According to r²SCAN, Sr₂NiSi₃ [Fmmm, no. 69] has a field gradient Vzz (Ni) of 4.06 ×10²¹ V/m², a field gradient's asymmetry (Ni) of 0.19, a quadrupole coupling size (Ni) of 15.9 MHz and a highest NQR line (Ni) of 8.01 MHz. At the r²SCAN level, Ti₅Ge₃ [P6₃/mcm, no. 193] shows a field gradient Vzz (Ge) of 7.75 ×10²¹ V/m², a field gradient's asymmetry (Ge) of 0.69, a quadrupole coupling size (Ge) of 36.7 MHz and a highest NQR line (Ge) of 5.88 MHz. According to r2SCAN+rVV10, KLaS₄ [P4/nbm, no. 125] has a field gradient Vzz (K) of -0.75 ×10²¹ V/m², a field gradient's asymmetry (K) of 0.00, a quadrupole coupling size (K) of 1.10 MHz, a highest NQR line (K) of 0.550 MHz, a field gradient Vzz (La) of 1.85 ×10²¹ V/m² and a field gradient's asymmetry (La) of 0.00. According to r²SCAN, CaMn4Ga8 [I4/mmm] has a field gradient Vzz (Ca) of 2.16 ×10²¹ V/m², a field gradient's asymmetry (Ca) of 0.05, a quadrupole coupling size (Ca) of 2.14 MHz, a highest NQR line (Ca) of 0.457 MHz, a field gradient Vzz (Mn) of -4.85 ×10²¹ V/m² and a field gradient's asymmetry (Mn) of 0.38. According to r2SCAN+rVV10, Y₈Bi₃AsTe₄ [R-3m, no. 166] has a field gradient Vzz (Bi) of 2.83 ×10²¹ V/m², a field gradient's asymmetry (Bi) of 0.77, a quadrupole coupling size (Bi) of 28.9 MHz, a highest NQR line (Bi) of 4.58 MHz, a field gradient Vzz (As) of 1.19 ×10²¹ V/m² and a field gradient's asymmetry (As) of 0.00. According to r²SCAN, KMgAlH₆ [P312, no. 149] has a field gradient Vzz (K) of -1.98 ×10²¹ V/m², a field gradient's asymmetry (K) of 0.00, a quadrupole coupling size (K) of 2.88 MHz, a highest NQR line (K) of 1.44 MHz, a field gradient Vzz (Mg) of 0.53 ×10²¹ V/m² and a field gradient's asymmetry (Mg) of 0.00. According to r²SCAN, TaV₂Sb [Ama2, no. 40] has a field gradient Vzz (Ta) of 4.10 ×10²¹ V/m², a field gradient's asymmetry (Ta) of 0.13, a quadrupole coupling size (Ta) of 314 MHz, a highest NQR line (Ta) of 67.2 MHz, a field gradient Vzz (Sb) of 2.63 ×10²¹ V/m² and a field gradient's asymmetry (Sb) of 0.30. At the r²SCAN level, TiNb₄V [P-1, no. 2] shows a field gradient Vzz (Ti) of -0.80 ×10²¹ V/m², a field gradient's asymmetry (Ti) of 0.59, a quadrupole coupling size (Ti) of 4.80 MHz, a highest NQR line (Ti) of 0.990 MHz, a field gradient Vzz (V) of -0.65 ×10²¹ V/m² and a field gradient's asymmetry (V) of 0.25. According to r²SCAN, YbPd₂Si₂ [I4/mmm, no. 139] has a field gradient Vzz (Pd) of 0.89 ×10²¹ V/m², a field gradient's asymmetry (Pd) of 0.00, a quadrupole coupling size (Pd) of 14.1 MHz, a highest NQR line (Pd) of 4.24 MHz, a field gradient Vzz (Si) of 0.69 ×10²¹ V/m² and a field gradient's asymmetry (Si) of 0.00. According to r²SCAN, BaSrZn₂F₈ [I-4, no. 82] has a field gradient Vzz (Ba) of -5.07 ×10²¹ V/m², a field gradient's asymmetry (Ba) of 0.00, a quadrupole coupling size (Ba) of 28.9 MHz, a highest NQR line (Ba) of 14.5 MHz, a field gradient Vzz (Sr) of -1.47 ×10²¹ V/m² and a field gradient's asymmetry (Sr) of 0.00. At the r²SCAN level, Mg₂HfIn₄ [Cmmm, no. 65] shows a field gradient Vzz (Mg) of 0.25 ×10²¹ V/m², a field gradient's asymmetry (Mg) of 0.85, a quadrupole coupling size (Mg) of 1.21 MHz, a highest NQR line (Mg) of 0.328 MHz, a field gradient Vzz (Hf) of 9.79 ×10²¹ V/m² and a field gradient's asymmetry (Hf) of 0.67. According to r²SCAN, NaCa₂ReN₄ [Pmn2₁, no. 31] has a field gradient Vzz (Na) of 0.173 ×10²¹ V/m², a field gradient's asymmetry (Na) of 0.24, a quadrupole coupling size (Na) of 0.436 MHz, a highest NQR line (Na) of 0.220 MHz, a field gradient Vzz (Ca) of 2.26 ×10²¹ V/m² and a field gradient's asymmetry (Ca) of 0.79. According to r2SCAN+rVV10, K₈TiP₄ [Fd-3m, no. 227] has a field gradient Vzz (Ti) of 0.00 ×10²¹ V/m², a field gradient Vzz (P) of 0.52 ×10²¹ V/m² and a field gradient's asymmetry (P) of 0.00. At the r²SCAN level, Mo₄SiB [P4/mcc, no. 124] shows a field gradient Vzz (Mo) of 3.47 ×10²¹ V/m², a field gradient's asymmetry (Mo) of 0.38, a quadrupole coupling size (Mo) of 1.84 MHz, a highest NQR line (Mo) of 0.539 MHz, a field gradient Vzz (Si) of 3.31 ×10²¹ V/m² and a field gradient's asymmetry (Si) of 0.00. According to r²SCAN, Mn₂RhCu [Pmm2, no. 25] has a field gradient Vzz (Rh) of -4.19 ×10²¹ V/m², a field gradient's asymmetry (Rh) of 0.05, a field gradient Vzz (Cu) of 1.17 ×10²¹ V/m², a field gradient's asymmetry (Cu) of 0.62, a quadrupole coupling size (Cu) of 6.21 MHz and a highest NQR line (Cu) of 3.30 MHz. At the r2SCAN+rVV10 level, Ba₂In₂SnBi₄ [C2/m, no. 12] shows a field gradient Vzz (Ba) of -3.51 ×10²¹ V/m², a field gradient's asymmetry (Ba) of 0.03, a quadrupole coupling size (Ba) of 20.0 MHz, a highest NQR line (Ba) of 10.0 MHz, a field gradient Vzz (In) of 8.54 ×10²¹ V/m² and a field gradient's asymmetry (In) of 0.80. At the r2SCAN+U level, NaCuPdF₆ [P4₂nm, no. 102] shows a field gradient Vzz (Na) of -1.35 ×10²¹ V/m², a field gradient's asymmetry (Na) of 0.06, a quadrupole coupling size (Na) of 3.39 MHz, a highest NQR line (Na) of 1.70 MHz, a field gradient Vzz (Cu) of 26.6 ×10²¹ V/m² and a field gradient's asymmetry (Cu) of 0.15. At the r²SCAN level, Sc4Ru5Ga [P4/mmm] shows a field gradient Vzz (Ga) of -2.53 ×10²¹ V/m², a field gradient's asymmetry (Ga) of 0.00, a quadrupole coupling size (Ga) of 10.5 MHz and a highest NQR line (Ga) of 5.23 MHz. At the r2SCAN+U level, quadruple perovskite YbCu₃Mn₄O₁₂ shows a field gradient Vzz (Cu) of -10.3 ×10²¹ V/m², a field gradient's asymmetry (Cu) of 0.26, a quadrupole coupling size (Cu) of 55.0 MHz, a highest NQR line (Cu) of 27.8 MHz, a field gradient Vzz (Mn) of -1.29 ×10²¹ V/m² and a field gradient's asymmetry (Mn) of 0.13. According to r²SCAN, celestine (SrSO4) [Pnma] has a field gradient Vzz (Sr) of 4.44 ×10²¹ V/m², a field gradient's asymmetry (Sr) of 0.78, a quadrupole coupling size (Sr) of 32.7 MHz, a highest NQR line (Sr) of 5.18 MHz, a field gradient Vzz (S) of -0.60 ×10²¹ V/m² and a field gradient's asymmetry (S) of 0.88. In the lab, it shows a field gradient asymmetry of 0.7 (for Sr, by solid-state NMR, on a powder), a quadrupole coupling of 28.3 MHz (for Sr, for ⁸⁷Sr, by solid-state NMR, on a powder) and a field gradient asymmetry of 0.84 (for S, give or take 0.1, by solid-state NMR). At the r2SCAN+U level, RaVOF₄ [Fdd2, no. 43] shows a field gradient Vzz (Ra) of 10.2 ×10²¹ V/m², a field gradient's asymmetry (Ra) of 0.28, a field gradient Vzz (V) of 5.86 ×10²¹ V/m², a field gradient's asymmetry (V) of 0.49, a quadrupole coupling size (V) of 7.36 MHz and a highest NQR line (V) of 1.54 MHz. At the r2SCAN+rVV10 level, Ce₂OBr₃ [C2/m, no. 12] shows a field gradient Vzz (O) of 0.35 ×10²¹ V/m², a field gradient's asymmetry (O) of 0.60, a quadrupole coupling size (O) of 0.217 MHz and a highest NQR line (O) of 0.061 MHz. According to r²SCAN, Li2NH [Pnma] has a field gradient Vzz (N) of 6.46 ×10²¹ V/m², a field gradient's asymmetry (N) of 0.13, a quadrupole coupling size (N) of 3.19 MHz, a highest NQR line (N) of 2.50 MHz, a field gradient Vzz (H) of 3.69 ×10²¹ V/m² and a field gradient's asymmetry (H) of 0.08. According to r2SCAN+rVV10, La₂PI₂ [P-3m1, no. 164] has a field gradient Vzz (La) of -0.79 ×10²¹ V/m², a field gradient's asymmetry (La) of 0.00, a quadrupole coupling size (La) of 3.94 MHz, a highest NQR line (La) of 0.844 MHz, a field gradient Vzz (P) of 0.46 ×10²¹ V/m² and a field gradient's asymmetry (P) of 0.00. According to r²SCAN, Mg2Ag6Sn [C2/m] has a field gradient Vzz (Mg) of 0.21 ×10²¹ V/m², a field gradient's asymmetry (Mg) of 0.23, a quadrupole coupling size (Mg) of 0.995 MHz, a highest NQR line (Mg) of 0.295 MHz, a field gradient Vzz (Sn) of 6.86 ×10²¹ V/m² and a field gradient's asymmetry (Sn) of 0.44. According to r²SCAN, Li2Ca7TlN2 [Cmmm] has a field gradient Vzz (Li) of 0.02 ×10²¹ V/m², a field gradient Vzz (Tl) of -16.6 ×10²¹ V/m², a field gradient's asymmetry (Tl) of 0.48, a field gradient Vzz (N) of -0.65 ×10²¹ V/m², a field gradient's asymmetry (N) of 0.36 and a quadrupole coupling size (N) of 0.319 MHz. According to r²SCAN, Ca₃Ni₆SiB₂ [R-3m, no. 166] has a field gradient Vzz (B) of -0.27 ×10²¹ V/m², a field gradient's asymmetry (B) of 0.00, a quadrupole coupling size (B) of 0.268 MHz and a highest NQR line (B) of 0.134 MHz. At the r2SCAN+rVV10 level, KLiInCl₅ [C2/c, no. 15] shows a field gradient Vzz (K) of 2.24 ×10²¹ V/m², a field gradient's asymmetry (K) of 0.54, a quadrupole coupling size (K) of 3.26 MHz, a highest NQR line (K) of 1.71 MHz, a field gradient Vzz (Li) of 0.039 ×10²¹ V/m² and a field gradient's asymmetry (Li) of 0.35. According to r2SCAN+rVV10, FrTl3Br8 [P-3m1] has a field gradient Vzz (Fr) of -17.7 ×10²¹ V/m² and a field gradient's asymmetry (Fr) of 0.00. At the r2SCAN+rVV10 level, Cu₂NiGeTe₄ [I-42m, no. 121] shows a field gradient Vzz (Te) of 38.9 ×10²¹ V/m² and a field gradient's asymmetry (Te) of 0.16. At the r2SCAN+rVV10 level, RbTl₂UCl₈ [P2/m, no. 10] shows a field gradient Vzz (Rb) of -4.26 ×10²¹ V/m², a field gradient's asymmetry (Rb) of 0.06, a quadrupole coupling size (Rb) of 13.7 MHz, a highest NQR line (Rb) of 6.88 MHz, a field gradient Vzz (Tl) of 20.7 ×10²¹ V/m² and a field gradient's asymmetry (Tl) of 0.62. According to r2SCAN+rVV10, CuIn3P2Te2 [P-4m2] has a field gradient Vzz (Cu) of -1.05 ×10²¹ V/m², a field gradient's asymmetry (Cu) of 0.00, a quadrupole coupling size (Cu) of 5.59 MHz, a highest NQR line (Cu) of 2.79 MHz, a field gradient Vzz (P) of -0.76 ×10²¹ V/m² and a field gradient's asymmetry (P) of 0.52.